Calculated properties

## NbVCSi (space group R3m)
MACE-MPA-0 (machine-learned potential) results
bulk modulus: 175 GPa

## GaS (space group Fm-3m)
r²SCAN+D4 results
bulk modulus: 83 GPa
expt.: GaS (P63/mmc): bulk modulus = 37 GPa

## AlGa$_{2}$P$_{2}$As (space group Imm2, no. 44)
PET-OMat-S (machine-learned potential) results
bulk modulus: 72 GPa

## Co3Cu (space group P-6m2)
SevenNet-0 (machine-learned potential) results
bulk modulus: 172 GPa

## B2 cobalt aluminide
DFT (LDA) results
bulk modulus: 207 GPa
expt.: bulk modulus = 162 GPa (CsCl type)

## PdCuCoSn intermetallic (space group P3m1, no. 156)
PET-OMat-S (machine-learned potential) results
bulk modulus: 99 GPa

## IrNiGe (space group P63/mmc)
SevenNet-l3i5 (machine-learned potential) results
bulk modulus: 235 GPa

## ordered Zr$_{0.75}$Hf$_{0.25}$ (space group Pm$\bar{3}$m, no. 221)
PET-OMat-S (machine-learned potential) results
bulk modulus: 86 GPa

## actinium zinc germanide (Ac$_{2}$ZnGe) (space group Fm$\bar{3}$m, no. 225), on the lattice of Ac2ZnSn
DFT-PBEsol results
bulk modulus: 35 GPa

## lutetium tantalate (LuTaO$_{4}$) (space group I$\bar{4}$m2, no. 119)
DFT (LDA) results
bulk modulus: 191 GPa

## zinc-blende boron phosphide
DFT-PBEsol results
bulk modulus: 169 GPa
expt.: bulk modulus = 179 GPa (cubic zinc-blende, single crystal, 300 K, single-crystal synchrotron XRD in diamond anvil cell)

## simple cubic antimony
DFT-PBE results
bulk modulus: 54 GPa
expt.: Sb (R-3m): bulk modulus = 38.3 GPa (298 K)